{"compound": "Cd3Se2Te", "space_group": "P3m1", "method": "bond-order (force field)", "volume [Å³ per atom]": 30}
{"compound": "tetragonal TiZnCu2S4", "space_group": "#121", "method": "PET-OMAD-S (machine-learned potential)", "formation energy [eV per atom]": -0.8}
{"compound": "InGaPAs", "space_group": "P3m1", "system": "+1% biaxial strain in the (11-20) plane", "method": "PBE0@PBE", "computed smallest direct gap [eV]": 1.597}
{"compound": "LiBiBr4", "space_group": "C2/m", "method": "MACE-MPA-0+D3(BJ) (machine-learned potential)", "shear modulus (Hill average) [GPa]": 7.12, "Young's modulus (Hill average) [GPa]": 18.07, "Poisson's ratio (Hill average)": 0.269}
{"compound": "B1 LaSe", "lab value": "bulk modulus = 74 GPa", "method": "DFT (LDA)", "bulk modulus [GPa]": 84}
{"compound": "Ti3C2Si MAX phase", "system": "-3% (0001) biaxial strain", "method": "DFT (LDA)", "density of states within about 0.4 eV of the Fermi level [states/eV per atom]": 0.314}
{"compound": "hexagonal WPI", "space_group": "#187", "method": "RPBE", "density of states within about 0.2 eV of the Fermi level [states/eV per atom]": 0.534}
{"compound": "monoclinic AlGa7P3As5", "space_group": "#8", "method": "DFT-PBEsol", "formation energy [eV per atom]": -0.4}
{"compound": "Heusler TiCo2Sn", "space_group": "Fm-3m", "lab value": "saturation moment per atom = 0.49 μB", "method": "DFT-PBEsol", "magnetic moment [μB per atom]": 0.5}
{"compound": "tetragonal AgNaO", "space_group": "#139", "system": "uniaxial strain ∥ [001]: +1%", "lab value": "unstrained AgNaO (I4/mmm): volume = 17.43 Å³/atom (diffraction)", "method": "PET-MAD-S 1.6 (machine-learned potential)", "volume [Å³ per atom]": 17}
{"compound": "rhombohedral TaScBa2S6", "space_group": "#148", "method": "DFT-PBE", "density [g/cm³]": 4.735, "mean distance to the nearest neighbour [Å]": 2.605, "lattice constant a [Å]": 7.058, "lattice constant c [Å]": 16.90, "mean distance from the Sc site to its 6 nearest neighbours [Å]": 2.555}
{"compound": "tetragonal Al4PAs3", "space_group": "#115", "method": "PBE+D3(BJ)", "formation energy [eV per atom]": -0.5}
{"compound": "orthorhombic ZrHfPb2O6", "space_group": "#38", "system": "at p = 12 GPa", "method": "HSE06@PBE", "computed smallest direct gap [eV]": 3.815}
{"compound": "TiO2 (anatase)", "lab value": "volume = 11.35 Å³/atom (298 K, diffraction)", "method": "GFN1-xTB (tight binding)", "volume [Å³ per atom]": 10}
{"compound": "tetragonal NiPtCo2Fe2", "space_group": "#123", "method": "DFT-PBEsol", "magnetic moment [μB per atom]": 1.7}
{"compound": "CrB-type IrTh", "lab value": "Debye temperature = 176.6 K (orthorhombic, calorimetric, relaxation calorimetry)", "method": "PET-OMat-S (machine-learned potential)", "shear modulus (Hill average) [GPa]": 31.04, "Young's modulus (Hill average) [GPa]": 86.21, "Poisson's ratio (Hill average)": 0.389, "longitudinal speed of sound in a polycrystal [km/s]": 3.390, "transverse speed of sound in a polycrystal [km/s]": 1.446, "elastic Debye temperature [K]": 169.3}